First-principles data

FeGe2ScTa (C2/m), on the lattice of ScZrFeGe2 by AM05 -> electronic DOS in a window of about ±0.2 eV centered on the Fermi energy 0.571 states/eV per atom
Pt5SbSc (P4/mmm), +3.6% uniaxial strain along [100] by PBEsol -> average volume per atom 17.2 Å3/atom
Ge4MgSr4Zn3 (C2/c) by HSE06 -> electronic DOS in a window of about ±0.4 eV centered on the Fermi energy 0.146 states/eV per atom
AlAu6La2 (P-3m1), +0.8% uniaxial strain along [0001] by HSE06 -> average volume per atom 21.8 Å3/atom
LiPo2Y (R-3m) by PBEsol -> hole effective mass (harmonic mean over directions) 0.272 mₑ
Mo2Se2Te4V (P3m1) by PBEsol+DMFT -> calculated energy band gap 0.00 eV
Ag4Cl2IBr (C2) by GW (G₀W₀@HSE06) -> calculated energy band gap 2.97 eV
HfRh3Zr2 (Immm), -1.5% biaxial strain in the (001) plane by LDA -> electronic DOS in a window of about ±0.2 eV centered on the Fermi energy 0.409 states/eV per atom
O5SeSn2 (P-421c) by MS-B86bl (remark: doubtful: it includes the strain energy of another functional's geometry) -> heat of formation -0.85 eV per atom
Nb4SiC5 (R3m) by r2SCAN+rVV10 -> average volume per atom 12.6 Å3/atom
Ni4Pt3 (Imm2) by PET-OMat-S (machine-learned potential) -> heat of formation -0.05 eV per atom
C2Cr2Hf3N3 (I4mm) by revTPSS (remark: doubtful: it includes the strain energy of another functional's geometry) -> heat of formation -1.01 eV per atom
alpha-krypton(II) fluoride, at 1 GPa by LDA -> lowest ω_opt(Γ) (< 0 if imaginary) 168.7 1/cm
Bi4Ge3O12 (I4/mmm) by r2SCAN+D3(BJ) -> length of lattice vector a 3.698 Å, c 32.88 Å, calculated density 9.200 g/cm^3, mean nearest-neighbour (NN) spacing 1.996 Å, shortest O–neighbor distance in the first coordination shell 1.743 Å, distance from oxygen to the furthest atom in its first coordination sphere 2.267 Å; vs experiment: Bi4Ge3O12 (I-43d): density = 7.1 g/cm³ (single crystal)
O7PbTi2Zr (P21/m) by MACE-MPA-0 (machine-learned potential) -> incompressibility 118 GPa
GaRu4 (I4/m) by r2SCAN -> electronic DOS in a window of about ±0.2 eV centered on the Fermi energy 1.141 states/eV per atom
gadolinium dicarbide (C2/m) by HSE06 -> lowest ω_opt(Γ) (< 0 if imaginary) 109.2 1/cm
AsF5Fr2O (I4mm), -0.8% uniaxial strain along [110] by PBEsol (remark: doubtful) -> hole effective mass (harmonic mean over directions) 2.453 mₑ
GaRhZr (P-62m) by r2SCAN -> second-order elastic constant C33 160.2 GPa, second-order elastic constant C44 74.70 GPa, ν (Hill average) 0.358, longitudinal sound speed in the polycrystalline material 5.136 km s⁻¹, polycrystalline shear wave velocity 2.416 km s⁻¹, Debye temperature from elastic constants 315.7 K
21R-SiC (R3m) by PET-OMat-S+D3(BJ) (machine-learned potential) -> average volume per atom 10.3 Å3/atom; vs experiment: SiC (P3m1): volume = 10.33 Å³/atom (diffraction)
N2NbTi (P4/mmm), +1.6% biaxial strain in the (001) plane by mBEEF (remark: doubtful) -> energy relative to the unstrained structure 9.961 meV/atom
C10H6Tl2F4N4 (C2/m) by r2SCAN+D3(BJ) (remark: doubtful) -> hole effective mass (harmonic mean over directions) 2.444 mₑ
Pt2NiZn (I4/mmm), spins alternating (110) planes by HSE06 -> electronic DOS in a window of about ±0.4 eV centered on the Fermi energy 0.240 states/eV per atom, maximum local spin moment 1.327 μB
Li8O8SnZr (Amm2) by HSE06 -> electron effective mass m* 0.67 mₑ
ScAl6BSb8 (P3m1) by PBEsol (remark: without LO-TO splitting) -> maximum zone-center phonon frequency (no LO-TO splitting) 524 1/cm
Hf3TiPt6 (Amm2), -1% biaxial strain in the (001) plane by PBEsol -> average volume per atom 16.6 Å3/atom
C3MoTaTi (P3m1) by MACE-MPA-0 (machine-learned potential) -> lowest ω_opt(Γ) (< 0 if imaginary) 71.17 1/cm
tetragonal perovskite barium titanium oxide by GW (G₀W₀@PBE) -> calculated minimum direct energy gap 3.821 eV; vs experiment: smallest direct gap = 3.05 eV (298 K, optical absorption)
InTe2 (P63/mmc) by rVV10 -> electronic DOS in a window of about ±0.2 eV centered on the Fermi energy 0.671 states/eV per atom, total energy with respect to the Cmcm structure 135.2 meV/atom
As2Co2FeMn (Pmc21) by r2SCAN -> net magnetic moment μ 1.07 Bohr magnetons per atom
NaBaTiBiO6 (F-43m), -0.5% biaxial strain in the (001) plane by PBEsol -> energy relative to the unstrained structure 0.806 meV/atom, average in-plane stress (tensile positive) -1.697 GPa
alpha-SrSiO3 (C2/c) by r2SCAN -> calculated energy band gap 5.30 eV